Calculated properties

Compound, Space group, System, Functional, Remark, Result, measured
kesterite Ag2ZnGeS4, I-4, -, r2SCAN+rVV10, -, average volume per atom 21.1 A^3/atom, -
Zn2GaO2N, Cmc21, -, B3LYP, -, ΔEf -1.26 eV per atom, -
CaPd5 (11-20), P6/mmm, -, r²SCAN, -, WF 4.39 eV, -
Ag2ZnIn2S5, Cm, substitutional P impurity at the S site, "the study of a defect (r2SCAN, against HSE06's band edges)", -, defect formation energy at mid-gap under the most favorable growth conditions 1.01 eV, -
Pd2Au, C2/c, -, r²SCAN, the magnetic order is undecided, largest atomic magnetic moment 0.16 Bohr magnetons; Js 0.08 T; magnitude of the spin polarization at the Fermi level 55 %; E(lowest non-FM order) − E(FM) 2 meV per magnetic atom, -
Lu6WO12, R-3, -, HSE06, -, ΔEf -3.40 eV per atom, -
La4Bi2S9, Pnma, (101) surface, r2SCAN+rVV10, -, surface energy σ 0.81 J/m2, -
Bi4Te5Se, C2/m, -, r2SCAN+rVV10, -, density 7.34 g/cm3; E_compound − E_competing phases 101 meV per atom; atomization energy per atom 2.72 eV per atom, -
monticellite (CaMgSiO4), Pnma, I on O's site, the study of a defect in HSE06 (with r2SCAN's lattice and size correction), -, "HSE06 donor ionization energy 1.41 eV; acceptor transition level of the defect above the valence band maximum (HSE06) 5.25 eV; min(ET − EV, EC − ET) for the deepest defect level in HSE06 1.41 eV", -
CaZn2P2, P-3m1, -, "the study of doping limits (r2SCAN, against HSE06's band edges)", -, "CBM energy minus n-type Fermi-level pinning energy 0.12 eV; p-type dopability limit above the valence band edge -0.78 eV; min(n-type doping limit below CBM, p-type doping limit above VBM) -0.78 eV", -
Zr4PdSi (110), P4/mcc, -, r²SCAN, -, WF 3.35 eV, -
Ni2Ir (010), Immm, -, r2SCAN+rVV10, -, surface energy σ 2.59 J/m2, -
sodium manganese silicate (Na2MnSiO4), Pc, -, r2SCAN+U, -, magnetic moment per atom 0.00 μB/atom, -
TiFe5 (041), Cmmm, -, r²SCAN, -, WF 3.86 eV, -
Ca2Co3O8, C2/m, -, PBEsol, the magnetic order is undecided, largest atomic magnetic moment 0.66 Bohr magnetons; Js 0.00 T; E(lowest non-FM order) − E(FM) -1 meV per magnetic atom, -
Hg2GeSiP4, I-4, face: (1 1 0), a search for surface states (r2SCAN), -, theoretical energy range of the band gap covered by surface states 0.18 eV; theoretical in-gap extent of occupied surface states above the bulk VBM 0.00 eV; theoretical extent of unoccupied surface states into the band gap 0.18 eV, -
HfCoAs (112), Pnma, no spin, r²SCAN, -, surface energy σ 1.82 J/m2, -
MgCdSi2As4, I-4, -, HISS, -, theoretical Eg (HISS) 2.14 eV; offset of the lowest direct gap above the band gap calculated with HISS 0.00 eV, -
Ni4GeSi3, P21/m, (012) surface, r²SCAN, "on (012), with the saddle 0.16 eV below the gas", energy barrier for dissociating gaseous H2O on the surface (r²SCAN) 0.00 eV, -
TiVO4, C2221, (011) surface, r2SCAN+U+rVV10, -, surface energy σ 1.14 J/m2, -
GaRuO4, P21/c, -, r²SCAN, -, average volume per atom 10.3 A^3/atom, -
Hf3GeO8, I-42m, -, r²SCAN, -, magnetic moment per atom 0.00 μB/atom, -
V3Te, Pm-3n, -, r²SCAN, -, compression modulus 191 GPa, -
Ca5Al2Bi6, Pbam, -, r2SCAN+rVV10, -, ΔEf -0.76 eV per atom, -
Nb6OsAl, Pm-3, -, r²SCAN, -, density 9.37 g/cm3; E_compound − E_competing phases -13 meV per atom; atomization energy per atom 6.59 eV per atom; density of states at the Fermi level 0.71 per eV per atom, -
orthorhombic LaInO3, Pnma, -, HSE06, -, average volume per atom 14.0 A^3/atom, "volume 13.97 Å³/atom (295 K, diffraction)"
SrAg2Bi2, P4/nmm, (100) surface, r2SCAN+rVV10, -, surface energy σ 0.71 J/m2, -
Sc6As5Se, C2/m, -, r2SCAN+rVV10, -, magnetic moment per atom 0.00 μB/atom, -
AgScSe2 (01-13), P3m1, -, r2SCAN+rVV10, perhaps lowered by a distortion, surface energy σ 0.56 J/m2, -
Bi3S4, R-3m, -, r2SCAN+rVV10, -, single-layer E_vac − E_VBM (E_vac − EF for a metal) 4.83 eV; vacuum level difference across the freestanding monolayer 0.00 eV; theoretical band gap shift of the free-standing single layer relative to the bulk 0.00 eV; 2D magnetization M2D of a freestanding layer 0 μB per nm²; exfoliation energy per unit area 18.4 meV/Å², -
TiNb3Al2C2 (01-11), P3m1, -, r²SCAN, -, surface energy σ 2.36 J/m2, -
Ba3Ca4Sn4, Immm, -, r2SCAN+rVV10, -, elongation of the equilibrium crystal shape 1.03; ECS flatness 1.069; fraction of the Wulff shape covered by the predominant {hkl} family 29 %; weighted surface energy of the Wulff shape 0.70 J/m2; E_form (5 nm NP) -0.613 eV per atom; sphericity of the equilibrium crystal shape 0.92, -